We ran GGA-PBEsol on wurtzite ZnS (#186) (uniaxial strain ε = +2.4% along [0001]) and found that its elastic tensor component C33 is 146.5 GPa, its elastic tensor component C44 is 28.13 GPa, its E(ε) − E(0) is 3.826 meV/atom, its σ_uniaxial (tensile > 0) is 3.031 GPa, its ν (Hill average) is 0.301 and its polycrystalline longitudinal sound velocity is 5.370 km/s. In the lab, unstrained ZnS (P63mc) shows a C33 of 138 GPa (single crystal, ultrasonic), a C44 of 29 GPa (single crystal, ultrasonic) and a Poisson's ratio of 0.31 (single crystal). In the lab, unstrained ZnS (β, F-43m) shows a longitudinal speed of sound of 5.51 km/s.

When Ag₂SiO₃ (#63) is calculated with GGA-PBEsol (remark: doubtful), the mean electronic dielectric constant ε∞ is 4.588 and the long-wavelength index of refraction (isotropic average) is 2.142.

We ran LAK on TaKO₃ (#221) (under 20 GPa pressure) and found that its calculated E_gap is 3.04 eV. In experiments on TaKO3 (perovskite, Pm-3m) at ambient pressure, the band gap is 3.5 eV.

When L12 PtAu3 (Pm-3m) is calculated with GGA-PBE, the mean atomic volume is 17.3 Å^3/atom.

We ran PBE+D3(BJ) on orthorhombic SiS₂ and found that its calculated E_gap is 2.58 eV.

We ran GGA-PBEsol on CuRu3 (P4/mmm) (on the lattice of CuAl3) and found that its average DOS within approximately ±0.2 eV of the Fermi level is 1.470 states/eV per atom, its average band velocity magnitude at EF is 3.358 10⁵ m/s, its Drude plasma energy ħω_p averaged over directions is 6.321 eV, its free-carrier plasma energy in the ab plane is 7.021 eV, its ħω_p,c is 4.614 eV and its direction-averaged ρλ is 5.324 10⁻¹⁶ Ω m².

When AlCuPt₂ (#156) (cell parameters taken from Ag₂CuAl) is calculated with GGA-PBE, the average DOS within approximately ±0.2 eV of the Fermi level is 0.442 states/eV per atom and the average band velocity magnitude at EF is 5.455 10⁵ m/s.

We ran GGA-PBEsol on hcp Zn (P63/mmc) (+2.4% uniaxial strain along [11-20]) (remark: doubtful: the k-mesh, or the interpolation on it, may be too coarse) and found that its E(ε) − E(0) is 3.899 meV/atom and its σ_uniaxial (tensile > 0) is 3.475 GPa.

When AgPdAuIn (#156) is calculated with SevenNet-0 (machine-learned potential), the mean atomic volume is 21.3 Å^3/atom.

We ran GGA-PBE on fluorite-type LaH₂ (#225) and found that its mean atomic volume is 15.1 Å^3/atom. Experiment gives it a volume of 15.17 Å³/atom (diffraction).

When ordered ZnS₀.₅Te₀.₅ (#156) is calculated with GGA-PBE, the mean atomic volume is 24.8 Å^3/atom.

When cubic GaAs ((001) in-plane biaxial strain of -1.5%) is calculated with GGA-PBEsol, the incompressibility is 75 GPa. Experiment gives unstrained GaAs (cubic, F-43m) a bulk modulus of 75 GPa.

When cubic Mg₂Ge is calculated with GGA-PBEsol, the incompressibility is 53 GPa. When it is measured, the bulk modulus is 54.6 GPa (Voigt average from measured stiffnesses).

We ran PBE+D3(BJ) on B1 MgO ((001) in-plane biaxial strain of -1.5%) and found that its E(ε) − E(0) is 4.992 meV/atom and its direction-averaged in-plane stress σip (positive for tension) is -5.769 GPa.

We ran GGA-PBEsol on Li2O (Fm-3m) (at 3 GPa) and found that its mean atomic volume is 7.8 Å^3/atom. Experimentally, Li2O (Fm-3m) at ambient pressure has a volume of 8.26 Å³/atom (diffraction).

When W₃Ta (#221) (cell parameters taken from TaCo₃) is calculated with optB86b-vdW, the average DOS within approximately ±0.2 eV of the Fermi level is 0.898 states/eV per atom and the average band velocity magnitude at EF is 5.295 10⁵ m/s.

We ran MS2 on L10 PtZn (P4/mmm) and found that its average DOS within approximately ±0.2 eV of the Fermi level is 0.218 states/eV per atom and its average band velocity magnitude at EF is 11.32 10⁵ m/s.

When beta-cristobalite SiO₂ (#122) (uniaxial strain ε = +1% along [001]) is calculated with PBE0@PBE, the calculated E_gap is 8.37 eV. When unstrained SiO2 (amorphous, fused silica) is measured, the band gap is 8.9 eV.

When B2 ScCu (Pm-3m) is calculated with GGA-PBEsol, the dimensionless electron–phonon coupling λel-ph is 0.410 and the electronic mean free path at T = 300 K is 4.722 nm.

We ran GGA-PBEsol on zinc-blende Si₀.₅Ge₀.₅ and found that its harmonic average of the effective mass of holes over crystal directions is 0.147 m_e, its modulus of rigidity (Hill average) is 57.34 GPa, its Hill Young's modulus EH is 139.2 GPa, its elastic tensor component C11 is 138.2 GPa and its elastic tensor component C12 is 52.55 GPa.

When wurtzite CdS (#186) (under 1.5 GPa pressure) is calculated with Stillinger-Weber (force field), the mean atomic volume is 24.2 Å^3/atom. When CdS (P63mc) at ambient pressure is measured, the volume is 25.12 Å³/atom (diffraction).

When plattnerite (PbO₂) (under 6 GPa pressure) is calculated with GGA-PBEsol, the mean atomic volume is 13.6 Å^3/atom. In the lab, PbO2 (P42/mnm) at ambient pressure shows a volume of 13.87 Å³/atom (diffraction).

We ran r²SCAN on B2 W₀.₅Mo₀.₅ and found that its mean atomic volume is 15.8 Å^3/atom.

When Zn₃CaO₄ (#215) is calculated with GGA-PBEsol, the harmonic average of the effective mass of holes over crystal directions is 0.885 m_e, the modulus of rigidity (Hill average) is 27.90 GPa, the Hill Young's modulus EH is 77.93 GPa, the elastic tensor component C11 is 147.0 GPa and the elastic tensor component C12 is 115.2 GPa.